{"compound": "CH3Cl", "space_group": "No. 36", "method": "HSE06", "calculated least direct gap [eV]": 7.23}
{"compound": "barium zirconium silicate", "space_group": "No. 188", "method": "HSE06", "calculated least direct gap [eV]": 6.64}
{"compound": "Li2SeI6", "space_group": "No. 12", "method": "HSE06", "calculated least direct gap [eV]": 1.68}
{"compound": "K3Be2ZnSb3", "space_group": "No. 187", "method": "r2SCAN", "calculated least direct gap [eV]": 1.19}
{"compound": "NaNbOF4", "space_group": "No. 5", "method": "r2SCAN+rVV10", "calculated least direct gap [eV]": 4.79}
{"compound": "wurtzite-derived magnesium germanium nitride", "method": "HSE06", "calculated least direct gap [eV]": 4.14, "experiment": "MgGeN2 (Pna21): band gap 4.28 eV (film, optical transmittance)"}
{"compound": "RbNbWO6", "space_group": "No. 74", "method": "HSE06", "calculated least direct gap [eV]": 4.37}
{"compound": "Bi2O3", "space_group": "P-3m1", "method": "r2SCAN", "calculated least direct gap [eV]": 1.69, "experiment": "Bi2O3 (β, tetragonal, P-421c): band gap 2.58 eV"}
{"compound": "Tl3Ag2SbTe4", "space_group": "No. 12", "method": "HSE06", "calculated least direct gap [eV]": 0.69}
{"compound": "Na2TiTeO6", "space_group": "No. 146", "method": "HSE06", "calculated least direct gap [eV]": 4.59, "calculated band gap with spin-orbit coupling [eV]": 4.49, "density [g/cm³]": 4.24, "energy above competing phases [meV/atom]": -35}
{"compound": "AlVO4", "space_group": "Cmcm", "method": "HSE06", "calculated least direct gap [eV]": 4.75}
{"compound": "Pr4Sc5Rh7O24", "space_group": "No. 4", "method": "HSE06", "remark": "4f levels left out", "calculated least direct gap [eV]": 2.70}
{"compound": "K4BeAs2", "space_group": "No. 166", "method": "HSE06", "calculated least direct gap [eV]": 1.63}
{"compound": "Ba2AuInO5", "space_group": "No. 123", "method": "HSE06", "calculated least direct gap [eV]": 1.93}
{"compound": "LiGeBS4", "space_group": "No. 82", "method": "r2SCAN+rVV10", "calculated least direct gap [eV]": 3.03}
{"compound": "KNa2CuO2", "space_group": "No. 12", "method": "r2SCAN+rVV10", "calculated least direct gap [eV]": 2.41}
{"compound": "RbLuHgSe3", "space_group": "No. 63", "method": "HSE06", "calculated least direct gap [eV]": 2.23}
{"compound": "chromium diphosphide", "space_group": "No. 58", "method": "r2SCAN+rVV10", "calculated least direct gap [eV]": 0.52}
{"compound": "(NO2)BrF6", "space_group": "Cm", "method": "PBE+D3", "calculated least direct gap [eV]": 3.65}
{"compound": "NaCuCO3", "space_group": "No. 11", "method": "HSE06", "calculated least direct gap [eV]": 3.10}
{"compound": "sodium tetrabromoaluminate", "space_group": "No. 63", "method": "r2SCAN+rVV10", "calculated least direct gap [eV]": 5.06}
{"compound": "SiAsCl", "space_group": "Pnnm", "method": "HSE06", "calculated least direct gap [eV]": 3.01}
{"compound": "CdAlSbTe", "space_group": "No. 9", "method": "HSE06", "calculated least direct gap [eV]": 1.75}
{"compound": "CsIBr", "space_group": "No. 139", "method": "HSE06", "calculated least direct gap [eV]": 2.83}
{"compound": "RbAg3TeSe", "space_group": "No. 12", "method": "HSE06", "calculated least direct gap [eV]": 0.90}
{"compound": "AgAlGeSe4", "space_group": "No. 82", "method": "HSE06", "calculated least direct gap [eV]": 2.51}
{"compound": "LuCuTe2", "space_group": "No. 62", "method": "HSE06", "calculated least direct gap [eV]": 1.14}
{"compound": "indium(III) bromide", "space_group": "No. 12", "method": "HSE06", "calculated least direct gap [eV]": 3.74}
{"compound": "ZnSi2As2", "space_group": "No. 141", "method": "HSE06", "calculated least direct gap [eV]": 0.27}
{"compound": "NaAlSiTe4", "space_group": "No. 23", "method": "HSE06", "calculated least direct gap [eV]": 1.20}
{"compound": "BaB3O5(OH)", "space_group": "No. 4", "method": "HSE06", "calculated least direct gap [eV]": 7.12}
{"compound": "Cs2TeSe4", "space_group": "No. 63", "method": "HSE06", "calculated least direct gap [eV]": 1.73}